DFT results

Formula & Space group & System & expt. & Functional & Result \\
\hline
CCl2F2 (dichlorodifluoromethane) & Fdd2 & (110) surface & - & r²SCAN+rVV10 & surface energy 0.09 J m-2 \\
NaSc3Se4 & R-3m & - & - & r²SCAN, with independent particles & film extinction coefficient at 365 nm 0.96; film RI at 365 nm 2.69 \\
CsSrBr3 (cesium strontium bromide) & Pnma & - & - & r²SCAN & theoretical density 3.72 g/cm^3; formation energy with respect to competing phases -1 meV per atom; cohesive energy per atom 3.59 eV atom⁻¹ \\
15R-ZnS & R3m & - & volume = 19.85 Å³/atom (15-layer polytype, diffraction) & HSE06+D3 & cell volume per atom 19.2 Å3/atom \\
MgAlCrS4 & Pnma & - & - & r²SCAN+rVV10 & cell volume per atom 19.0 Å3/atom \\
(21-30)-oriented TbPt2Cu3 surface & P6/mmm & - & - & r²SCAN & surface energy 1.71 J m-2 \\
Ga2GeSe & I-42d & - & - & r²SCAN & formation energy from the elements -0.35 eV atom⁻¹ \\
Sc3GaN2 & P63/mmc & - & - & r²SCAN & cell volume per atom 14.2 Å3/atom \\
(11-20)-oriented Fe6CoSi surface & R-3m & - & - & r²SCAN & surface energy 2.43 J m-2 \\
Cs2Pt3Se4 & Fmmm & temperature: 300, mass of: Cs, mass: 204.0 & - & Boltzmann equation in r²SCAN, with Cs's mass set to 204 & relative coherence contribution to the lattice thermal conductivity at 300 K (BTE, r2SCAN, one element's mass changed) 3.81 %; four-phonon scattering fraction for heat-carrying modes at 300 K from the Boltzmann transport equation with r2SCAN and an altered atomic mass for one element 15.3 %; mean free path Λ_50 at which the normalized cumulative κ_lat reaches 0.5 (r²SCAN BTE, one element's mass modified, T = 300 K) 13.3 nm; κ_L along a at 300 K (BTE, r2SCAN, one element's mass modified) 2.59 W/m-K; phonon thermal conductivity along the b axis at T = 300 K from r²SCAN Boltzmann transport calculations with the mass of one atomic species modified 2.37 W/m-K; c-axis lattice thermal conductivity at 300 K from the Boltzmann transport equation in r2SCAN with the atomic mass of one element altered 0.27 W/m-K \\
ThTe3 & P21/m & (001) surface & - & r²SCAN+rVV10 & ionisation energy 5.84 eV \\
Sc6Mg2N & Fm-3m & - & - & isotropic Eliashberg theory in r²SCAN & superconducting T_c within the isotropic approximation to Eliashberg theory 0.0 K \\